First-principles data

crystal  space group  case  expt.  method  remark  calculated band gap [eV]
CdMg3Ba2Ge4  C222, orthorhombic  -  -  DFT (r2SCAN)  -  0.00
ZrGeC2  P3m1, trigonal  -  -  hybrid DFT (HSE06)  -  1.96
PtNb  P4/mmm, tetragonal  -  PtNb (phase not stated): band gap = 0 eV (a metal, no gap)  PBEsol+DMFT  -  0.00
Zn2HgBeMg2Te6  C2, monoclinic  +2.25% shear deformation between [100] and [010]  -  hybrid DFT (HSE06)  -  2.04
ScAlN2  R3m  +2% biaxial strain in the (0001) plane  -  WC  -  2.84
Ag2CaSiS4  I222, orthorhombic  -  -  SCAN0  -  2.42
CsCl-type AlIr  -  -2.25% uniaxial deformation along [001], cell otherwise fixed  -  hybrid DFT (HSE06)  -  0.00
Nb2TiWC4  Pmm2, orthorhombic  cell parameters taken from WTiMo2C4  -  DFT (r2SCAN)  -  0.00
CsRbSr2As2  P4mm  -  -  hybrid DFT (HSE06)  -  1.42
InIrTaLi  F-43m, cubic  -  -  PBEsol+SOC  -  0.74
lithium orthotantalate  C2/m, monoclinic  under biaxial strain of -2% in the (001) plane  unstrained Li3TaO4 (alloy, Fm-3m): band gap = 4.65 eV  DD-PBE0  -  4.53
In3Ru2Sc3  P-62m, hexagonal  -  -  hybrid DFT (HSE06)  -  0.00
Ga3AlP2As2  P3m1  -  -  hybrid DFT (HSE06)  -  1.83
BeHgMnTe3  Imm2  -  -  revPBE0  not the ground state  2.04
MgSrO4  C2, monoclinic  -  -  DD-r2SCANH  -  6.75
Ge2BiSbSe6  R3, rhombohedral  -  -  r2SCAN+rVV10  -  0.44